First-principles data

Task: estimate the PET-MAD-S 1.6 (machine-learned potential) result for HgZnTe2 (P63mc).
Answer: enthalpy of formation -0.38 eV per atom

Task: estimate the SevenNet-0 (machine-learned potential) result for HgLi4GeO4 (C2/m).
Answer: arithmetic mean of the Voigt and Reuss shear moduli 37.51 GPa, Young's modulus E in the Hill approximation 95.25 GPa, Voigt-Reuss-Hill Poisson ratio ν_VRH 0.270, longitudinal acoustic velocity (polycrystalline average) 4.702 km/s, aggregate shear-wave velocity V_S 2.640 km/s and elastic Debye temperature θ_D 390.2 K

Task: estimate the PET-OMat-S (machine-learned potential) result for Ba2HgCoO4 (P4/mmm).
Answer: arithmetic mean of the Voigt and Reuss shear moduli 21.19 GPa, Young's modulus E in the Hill approximation 56.48 GPa, second-order elastic constant C11 102.2 GPa, second-order elastic constant C12 38.37 GPa, second-order elastic constant C13 35.93 GPa and second-order elastic constant C33 84.29 GPa

Q: What does PBEsol give for L12 Pd3Fe (Pm-3m)?
A: The elastic Debye temperature θ_D is 366.8 K.

Q: What does PBEsol give for CoPdSi2 (P4mm)?
A: The enthalpy of formation is -0.54 eV per atom.

Q: What does RPBE give for Ge2Si (Fm-3m)?
A: The computed bandgap energy is 0.00 eV.

Q: What does PET-OMat-S (machine-learned potential) give for Tl2MgC2 (P-3m1)?
A: The second-order elastic constant C44 is 1.72 GPa and the Voigt-Reuss-Hill Poisson ratio ν_VRH is 0.422.

Task: estimate the PBE result for MoNbGe2Si2 (F222) ([100] axis strained uniaxially by -2.25%).
Answer: atomic volume 15.0 Å^3/atom

Q: What does PET-OMat-S (machine-learned potential) give for Pt3PbCaO8 (R3m) (under uniaxial strain of +3% in the [11-20] direction, other dimensions fixed)?
A: The ΔE vs. the undeformed cell is 8.395 meV atom⁻¹ and the stress along the uniaxial loading direction (positive for tension) is 6.086 GPa.

Q: What does PBEsol give for Cr3Si (Pm-3n) (+1% biaxial strain in the (110) plane)?
A: The atomic volume is 11.3 Å^3/atom.
As measured, unstrained Cr3Si (Pm-3n) has a volume of 11.81 Å³/atom (diffraction).

Q: What does PBE give for CoNaO2 (Pmmn)?
A: The longest Co–neighbour distance in the first coordination sphere is 1.896 Å.

Q: What does r2SCAN+D3(BJ) give for MgSrS2 (R-3m) (remark: doubtful: it includes the strain energy of another functional's geometry)?
A: The enthalpy of formation is -2.10 eV per atom.

Q: What does PBEsol give for wurtzite CdS (P63mc) (+4.5% shear strain between [0001] and [1-100])?
A: The average nearest-neighbor distance is 2.519 Å, the shortest center-to-vertex distance in the S coordination polyhedron is 2.519 Å and the longest S–neighbour distance in the first coordination sphere is 2.528 Å.

Q: What does rev-vdW-DF2 give for GaAuO2 (R3m)?
A: The calculated density is 9.142 g/cc, the average nearest-neighbor distance is 1.967 Å, the lattice parameter a is 3.116 Å, the unit-cell parameter c is 19.36 Å and the mean bond length between the Au site and its 3 nearest neighbours is 2.380 Å.

Task: estimate the PET-OMat-S (machine-learned potential) result for half-Heusler FeTaSb (F-43m).
Answer: atomic volume 17.6 Å^3/atom

Q: What does r2SCAN give for Ga2AlScO6 (R3) (remark: doubtful: it includes the strain energy of another functional's geometry)?
A: The enthalpy of formation is -2.82 eV per atom.